DFT results

When cubic Cu₂BeO₄ (Fd3̄m) (transition: Curie) is calculated with HSE06 fit to orders, Monte Carlo, the HSE06 Curie temperature by total-energy mapping is 168 K.
When cubic Ac₂NiMnO₆ (Fm3̄m) (transition: Curie) is calculated with HSE06 fit to orders, Monte Carlo, the HSE06 Curie temperature by total-energy mapping is 341 K.
We ran HSE06 fit to orders, Monte Carlo on hexagonal Cd₃CoCr₈S₁₆ (P6₃mc) (transition: Curie) and found that its HSE06 Curie temperature by total-energy mapping is 224 K.
We ran HSE06 fit to orders, Monte Carlo on monoclinic AgCo(SeO₃)₂ (P2₁/c) (transition: Curie) and found that its HSE06 Curie temperature by total-energy mapping is 84 K.
When pyrochlore Lu2V2O7 (Fd-3m) (transition: Curie) is calculated with HSE06 fit to orders, Monte Carlo, the HSE06 Curie temperature by total-energy mapping is 36 K. Measurements on Lu2V2O7 (Fd-3m) find a Curie temperature of 72 K (by low-field magnetisation measurements, on a polycrystal).
We ran HSE06 fit to orders, Monte Carlo on orthorhombic NiRuTaO₆ (Cmmm) (transition: Curie) and found that its HSE06 Curie temperature by total-energy mapping is 157 K.
When cubic Cu₂ZnO₄ (Fd3̄m) (transition: Curie) is calculated with HSE06 fit to orders, Monte Carlo, the HSE06 Curie temperature by total-energy mapping is 178 K.
We ran HSE06 fit to orders, Monte Carlo on Gd2Mn2O7 (Fd-3m) (couplings: orders-hse06, transition: Curie, tesla: 5) and found that its HSE06 Curie temperature by total-energy mapping is 65 K.
We ran HSE06 fit to orders, Monte Carlo on monoclinic Cr₂SeSI₂ (P2₁/m) (transition: Curie) (remark: from a model that lacks a coupling along its rows) and found that its HSE06 Curie temperature by total-energy mapping is 189 K.
When CrSBr (Pmmn) (transition: Curie) is calculated with HSE06 fit to orders, Monte Carlo, the HSE06 Curie temperature by total-energy mapping is 141 K. Experimentally, CrSBr (Pmmn) has a Curie temperature of 145.8 K (exfoliated monolayer, second harmonic generation).
When Bi2NiMnO6 (R3) is calculated with HSE06 fit to orders, Monte Carlo, the HSE06 Curie temperature by total-energy mapping is 136 K. Experiment gives Bi2NiMnO6 (C2) a Curie temperature of 140 K.
We ran HSE06 fit to orders, Monte Carlo on rhombohedral Co₂FeSbO₆ (R3) (transition: Curie) and found that its HSE06 Curie temperature by total-energy mapping is 171 K.